DFT results

| Formula | Space group | System | Functional | Remark | Result | expt. |
|---|---|---|---|---|---|---|
| hexagonal YCo$_5$ intermetallic | P6/mmm | under uniaxial strain of +2% in the [11$\bar{2}$0] direction | PBEsol | - | density of states within about 0.2 eV of the Fermi level 1.579 states/eV per atom; spin polarisation near the Fermi level -76.84 %; largest spin moment on one atom 1.480 μB; energy relative to the unstrained cell 2.260 meV/atom; uniaxial stress, positive in tension 2.826 GPa | unstrained YCo5 (P6/mmm): ordered moment = 1.48 μB (for Co, 290 K, neutron powder diffraction) |
| orthorhombic CoSbTe | Pmn2$_1$ | in the unit cell of IrSbTe | OFR2 | - | density of states within about 0.2 eV of the Fermi level 0.267 states/eV per atom | - |
| TiSnS2Se2 | C2/m | -0.8% biaxial strain in the (100) plane | rVV10 | - | density of states within about 0.2 eV of the Fermi level 0.249 states/eV per atom; energy relative to the unstrained cell 0.991 meV/atom; mean in-plane stress, positive in tension -0.877 GPa | - |
| Sc2GeSe | P3m1 | - | PBEsol | - | density of states within about 0.2 eV of the Fermi level 0.572 states/eV per atom | - |
| tetragonal scandium manganese gold carbide (Sc$_2$MnAuC) | P4/mmm | - | PBEsol | not the ground state | density of states within about 0.2 eV of the Fermi level 0.940 states/eV per atom; spin polarisation near the Fermi level -34.51 %; orbital moment of the most magnetic element -0.010 μB; shear modulus (Hill average) 72.84 GPa; Young's modulus (Hill average) 167.5 GPa; elastic constant C11 235.1 GPa | - |
| WVS₄ | Cmm2 | - | rev-vdW-DF2 | - | density of states within about 0.2 eV of the Fermi level 0.503 states/eV per atom | - |
| MoIr2 | P6/mmm | - | r2SCAN | - | density of states within about 0.2 eV of the Fermi level 0.925 states/eV per atom; mean Fermi velocity 5.390 10⁵ m/s | - |
| tetragonal Pd$_3$FePt$_4$ intermetallic | P4/mmm | - | PBEsol+SOC | - | density of states within about 0.2 eV of the Fermi level 1.313 states/eV per atom; largest spin moment on one atom 2.939 μB; largest orbital moment on one atom, in size 0.061 μB | - |
| CaVNO2 | I4/mcm | - | PBEsol | - | density of states within about 0.2 eV of the Fermi level 0.156 states/eV per atom | - |
| C15 PuNi$_2$ | Fd$\bar{3}$m | - | HSE06 | - | density of states within about 0.2 eV of the Fermi level 0.632 states/eV per atom; spin polarisation near the Fermi level 66.26 %; largest spin moment on one atom 4.952 μB | - |
| rhombohedral Pt$_3$Cu$_4$ intermetallic | R3m | in the unit cell of Ni$_3$Cu$_4$ | r2SCAN | - | density of states within about 0.2 eV of the Fermi level 0.335 states/eV per atom | - |
| monoclinic titanium vanadium boride (Ti$_3$VB$_4$) | Cm | under uniaxial strain of +1.5% in the [100] direction | PBEsol | - | density of states within about 0.2 eV of the Fermi level 0.481 states/eV per atom; energy relative to the unstrained cell 2.378 meV/atom; uniaxial stress, positive in tension 5.856 GPa | - |